{"formula": "SnPbO2", "sg": "P4mm", "case": "-3% biaxial strain in the (001) plane", "xc": "LDA", "computed direct band gap [eV]": 1.750}
{"formula": "W5Mo3", "sg": "P2", "xc": "SevenNet-0 (machine-learned potential)", "lowest ω_opt(Γ) (< 0 if imaginary) [1/cm]": 57.94}
{"formula": "C15 MgZn2", "case": "started as Fd-3m", "xc": "revTPSS", "remark": "doubtful: it includes the strain energy of another functional's geometry", "structural energy difference relative to the P63/mmc form [meV per atom]": -0.09}
{"formula": "Sr2NCl", "sg": "R-3m", "case": "-1% biaxial strain in the (0001) plane", "xc": "GGA-PBEsol", "remark": "without LO-TO splitting", "highest phonon wavenumber at q = 0 (without LO–TO splitting) [1/cm]": 398}
{"formula": "MgZn4S5", "sg": "R3m", "case": "+3% biaxial strain in the (0001) plane", "xc": "GGA-PBE", "effective mass of electrons [m_e]": 0.18}
{"formula": "K2BaSnO4", "sg": "C2/m", "case": "+3.6% biaxial strain in the (100) plane, other dimensions held", "xc": "HSE06@PBE", "computed direct band gap [eV]": 3.132}
{"formula": "Sn6S5Se", "sg": "Amm2", "case": "at 1 GPa", "xc": "GGA-PBEsol", "cell volume per atom [A^3/atom]": 23.0}
{"formula": "Hf2TiVN4", "sg": "P4mm", "case": "-3.6% uniaxial strain along [100], other dimensions held", "xc": "r²SCAN", "mean nearest-neighbour (NN) spacing [Å]": 2.068, "shortest Ti nearest-neighbour distance [Å]": 1.980, "distance from titanium to the furthest atom in its first coordination sphere [Å]": 2.353}
{"formula": "Mg5ZnS6", "sg": "C2/m", "xc": "GGA-PBEsol", "ΔHf [eV atom⁻¹]": -1.33}
{"formula": "YTaO4", "sg": "Pmn21", "measured": "YTaO4 (P2/c): volume 12.22 Å³/atom (diffraction)", "xc": "r²SCAN", "cell volume per atom [A^3/atom]": 21.9}
{"formula": "FeTe", "case": "2D sheet", "xc": "HSE03", "net magnetization [μB per atom]": 1.40}
{"formula": "rhombohedral graphite (C)", "case": "started as C2/m", "measured": "C (diamond, Fd-3m): bulk modulus 442 GPa", "xc": "rev-vdW-DF2", "bulk elastic modulus [GPa]": 159}
{"formula": "Pb2MgSe2Te", "sg": "P-3m1", "case": "+1.6% uniaxial strain along [0001]", "xc": "GGA-PBEsol", "remark": "doubtful: the gap is so narrow that the bands may be inverted", "mh* (harmonic average over directions) [m_e]": 0.227}
{"formula": "W5Mo2C7", "sg": "Cm", "case": "+1.2% uniaxial strain along [001]", "xc": "PET-OMAD-S (machine-learned potential)", "cell volume per atom [A^3/atom]": 10.3}
{"formula": "TaNbV2N4", "sg": "Pmm2", "case": "+1% biaxial strain in the (001) plane", "xc": "PBE+SOC", "remark": "doubtful", "density of states within about 0.2 eV of the Fermi energy [states/eV per atom]": 0.114}
{"formula": "VNbO4", "sg": "Imm2", "xc": "revPBE", "net magnetization [μB per atom]": 0.33}
{"formula": "MgHgSe2", "sg": "P3m1", "xc": "GGA-PBEsol", "remark": "doubtful; without LO-TO splitting", "highest phonon wavenumber at q = 0 (without LO–TO splitting) [1/cm]": 275}
{"formula": "Sn3Si7", "sg": "R3m", "xc": "LDA", "elastic modulus C44 [GPa]": 45.02, "polycrystalline Poisson's ratio ν (Hill average)": 0.228, "estimated Vickers hardness (empirical correlation) [GPa]": 7.596, "polycrystalline longitudinal elastic wave velocity vl [km s⁻¹]": 6.013, "transverse sound velocity vt of the polycrystalline aggregate [km s⁻¹]": 3.570, "θD from elastic constants [K]": 412.4}
{"formula": "L12 NbIr3", "xc": "MACE-MPA-0 (machine-learned potential)", "G_VRH [GPa]": 202.3, "aggregate Young's modulus Y (VRH) [GPa]": 514.5, "elastic modulus C11 [GPa]": 607.5, "elastic modulus C12 [GPa]": 259.0, "elastic modulus C44 [GPa]": 223.5, "polycrystalline Poisson's ratio ν (Hill average)": 0.271}
{"formula": "GeSb2Te4", "case": "2D sheet, -1% uniaxial strain in its plane, at right angles to a shortest lattice vector", "xc": "r²SCAN", "mean nearest-neighbour (NN) spacing [Å]": 2.960, "height difference Δz between the highest and lowest atoms [Å]": 11.16, "shortest Te nearest-neighbour distance [Å]": 2.801, "distance from tellurium to the furthest atom in its first coordination sphere [Å]": 3.323, "in-plane transverse strain [%]": 0.293}
{"formula": "Pd3Cu3Sn2", "sg": "R3m", "case": "on the lattice of Co3Cu3Sn2", "xc": "r2SCAN+rVV10", "computed VBM–CBM gap [eV]": 0.00}
{"formula": "V4InC3", "sg": "P63/mmc", "case": "+4.5% biaxial strain in the (0001) plane, other dimensions held", "xc": "GGA-PBE", "computed VBM–CBM gap [eV]": 0.00}
{"formula": "Sb4SeTe5", "sg": "P1", "case": "-0.5% biaxial strain in the (010) plane", "xc": "r2SCAN+D3(BJ)", "cell volume per atom [A^3/atom]": 31.6}
{"formula": "InScN2", "sg": "P-4m2", "case": "-1% biaxial strain in the (001) plane", "xc": "PBE0", "computed VBM–CBM gap [eV]": 3.03}